Computed values

- diamond-cubic Ge [Fd-3m]: LDA shear modulus (Hill average) 55.22 GPa, Young's modulus (Hill average) 132.2 GPa, elastic constant C11 127.9 GPa, elastic constant C12 45.16 GPa, elastic constant C44 67.01 GPa; vs observed: shear modulus = 52 GPa (300 K, sqrt(C44(C11-C12)/2) from single-crystal constants), Young's modulus = 130.3 GPa (298 K, quasi-isotropic), C11 = 129 GPa (cubic, single crystal, 298 K), C12 = 48.26 GPa (diamond, single crystal, 298 K, adiabatic), C44 = 66.7 GPa (cubic, single crystal)
- CuGa2SiN4 [P-6m2]: PBEsol lattice constant a 3.190 Å, lattice constant c 9.340 Å, density 5.791 g/cm³, mean distance to the nearest neighbour 1.890 Å
- SC16 GaAs: PBEsol lowest optical phonon at the zone centre (negative if imaginary) 62.13 cm⁻¹
- TiCoPtAl [Pmmm, orthorhombic]: MACE-MPA-0 (machine-learned potential) (remark: without LO-TO splitting) highest zone-center phonon frequency 340 cm-1
- WMoAgAl5 [P4/mmm], +2.4% biaxial strain in the (100) plane: r²SCAN calculated band gap 0.0 eV
- delta-WC, under biaxial strain of +0.5% in the (0001) plane: PBEsol volume 10 Å³/atom; vs observed: unstrained WC (P-6m2): volume = 10.38 Å³/atom (300 K, diffraction)
- AuPdSn2 [P-31m, trigonal]: PBEsol (remark: doubtful) density of states within about 0.4 eV of the Fermi level 0.361 states/eV per atom
- tetragonal rutile VO2, (110) plane strained biaxially by +2.4%, remaining dimensions unchanged: LDA calculated band gap 0.0 eV; vs observed: unstrained VO2 (phase not stated): optical gap = 0.6 eV (threshold of d-d transitions, semiconducting phase, optical absorption)
- Cd2SeTe [P4/nmm, tetragonal], relaxed from the Pmn2_1 phase: TPSS (remark: doubtful: it includes the strain energy of another functional's geometry) energy relative to the P4/nmm structure -0.33 meV/atom
- GeSc2Te4 [I-4m2]: PBE formation energy -0.8 eV/atom
- SnZn3Te4 [P4/mmm], at 1 GPa: MACE-MPA-0 (machine-learned potential) volume 26 Å³/atom
- Co2Ni2Cu [R3m, rhombohedral]: PET-OMat-S (machine-learned potential) bulk modulus 185 GPa